crystal	symmetry	system	expt.	method	remark	result
trigonal Nb₂CuCS₂	No. 156	-	-	DFT (r2SCAN)	-	resistivity ρ at 300 K 65.9 micro-ohm cm
trigonal Re₃S₃Se₂Te	No. 156	-	-	rVV10+SOC	-	total magnetic moment per atom 0.09 Bohr magnetons per atom
tetragonal Rb₂PdH₄	No. 136	-	volume = 20.60 Å³/atom (diffraction)	MACE-MPA-0 (machine-learned potential)	-	atomic volume 21.3 A^3/atom
tetragonal RbScO₂	No. 129	at p = 3 GPa	RbScO2 (P63/mmc) at ambient pressure: volume = 14.63 Å³/atom (diffraction)	DFT (r2SCAN)	-	atomic volume 16.8 A^3/atom
In2Al2N3As	P-4m2	-	-	DFT (PBEsol)	-	electronic DOS in a window of about ±0.2 eV centered on the Fermi energy 0.295 states/eV per atom
rhombohedral CrRu₂Sn	No. 166	-	-	optB86b-vdW	doubtful: it includes the strain energy of another functional's geometry	heat of formation -0.04 eV per atom
cubic GeSi₇	No. 215	-1.2% [111] uniaxial strain	-	DFT (PBEsol)	-	strain energy Es 1.586 meV per atom; σ (uniaxial, tension positive) -2.076 GPa
In2BiSbSe4	P2/m	-	-	DFT (r2SCAN)	-	atomic volume 27.8 A^3/atom
hexagonal CaO	No. 194	-	CaO (Fm-3m): bulk modulus = 112 GPa (298 K, isothermal)	DFT (PBEsol)	-	bulk modulus 93 GPa
smithsonite (ZnCO3)	R-3c	-	volume = 9.39 Å³/atom (diffraction)	PET-MAD-S 1.6 (machine-learned potential)	-	atomic volume 9.3 A^3/atom
orthorhombic In₅P₄Sb	No. 44	(100)-plane biaxial strain: -2.4%	-	HISS+SOC	-	atomic volume 25.9 A^3/atom
tetragonal Ga₄Al₂P₃As₃	No. 115	-	-	PBEsol+D3(BJ)	-	CBM effective mass 0.30 m_0